When zinc blende HgTe (-1.5% uniaxial strain along [110]) is calculated with r²SCAN, the theoretical band gap is 0.00 eV. When unstrained HgTe (F-43m) is measured, the band gap is 0 eV (a semimetal, at an unstated temperature).
When S2Se4TeZn7 (space group Cm) is calculated with GGA-PBEsol, the theoretical smallest direct gap is 0.882 eV.
When Ta2V2W3 (space group R-3m) is calculated with r²SCAN+D3(BJ), the formation energy is -0.05 eV per atom.
When Ta2WCo (space group Fm-3m) is calculated with r²SCAN, the formation energy is -0.09 eV per atom.
We ran HSE on Be2SnSiAs4 (space group I-4) and found that its theoretical smallest direct gap is 1.673 eV.
We ran r²SCAN on AuBaGa2Si (space group I4mm) and found that its volume is 22.0 Å³ per atom.
We ran GGA-PBEsol on MgCdVO4 (space group Cm) (remark: doubtful) and found that its hole mass (harmonic mean over directions) is 5.497 m_e.
We ran GGA-PBEsol on AuGe2InO6 (space group R3) and found that its lowest optical phonon at the zone centre (negative if imaginary) is 89.37 cm⁻¹.
When Hf3S3Se2Te (space group P3m1) is calculated with optPBE-vdW, the formation energy is -1.47 eV per atom.
We ran MACE-MPA-0 (machine-learned potential) on CdPb3S2Se2 (space group R-3m) and found that its formation energy is -0.53 eV per atom.
When AlP (space group P4_2/mnm) (+1% biaxial strain in the (100) plane) is calculated with HSE, the theoretical smallest direct gap is 2.442 eV. As measured, unstrained AlP (zincblende, F-43m) has a smallest direct gap of 3.62 eV (298 K).
We ran SCAN on Al2GaN3 (space group Cmc2_1) and found that its theoretical band gap is 4.04 eV. In experiments on Al2GaN3 (alloy, P63mc), the band gap is 4.87 eV (film, optical transmittance and reflectance).